DFT results

formula & symmetry & measured & theory & result \\
\hline
NdTl & Pm-3m & volume = 28.49 Å³/atom (diffraction) & DFT (PBE) & volume per atom 30 Å^3/atom \\
AlPd$_6$Ca & P4/mmm, no. 123 & - & r2SCAN meta-GGA & ρ 9.18 g/cc; E$_{coh}$ per atom 4.32 eV per atom; total DOS at the Fermi energy 0.506 per eV per atom \\
Nb2Co3Ga & P63/mmc & - & r2SCAN meta-GGA & calculated bandgap 0.0 eV \\
Be$_9$Ti$_2$La & R$\bar{3}$m, no. 166 & - & DFT (PBE) & largest site-resolved magnetic moment 0.64 μ_B; net magnetization 0.17 T; absolute value of the spin polarization at E$_F$ 14 %; magnetic energy difference ΔE = E$_{other}$ − E$_{FM}$ (lowest-energy other order) 6 meV per magnetic atom \\
ZrI$_3$ & P6$_3$/mcm, no. 193 & volume = 37.78 Å³/atom (diffraction) & r²SCAN+rVV10 & volume per atom 38 Å^3/atom \\
La$_3$Ca$_2$K$_3$S$_8$ & R$\bar{3}$m, no. 166 & - & r2SCAN meta-GGA & calculated min. direct gap 2.81 eV \\
ReTiBa$_2$O$_6$ & P6$_3$/mmc, no. 194 & - & r2SCAN meta-GGA & net magnetic moment μ 0.0 Bohr magnetons per atom \\
BaMgS2 & Cmcm & - & r²SCAN+rVV10 & volume per atom 26 Å^3/atom \\